* 3R-gallium selenide, sheet, 2-layer slab: PBE+D3(BJ) calculated E_g^dir 1.554 eV [observed: GaSe (R3m): band gap 3.0 eV (film, doped, 2 layers, 77 K, Scanning tunnelling spectroscopy)]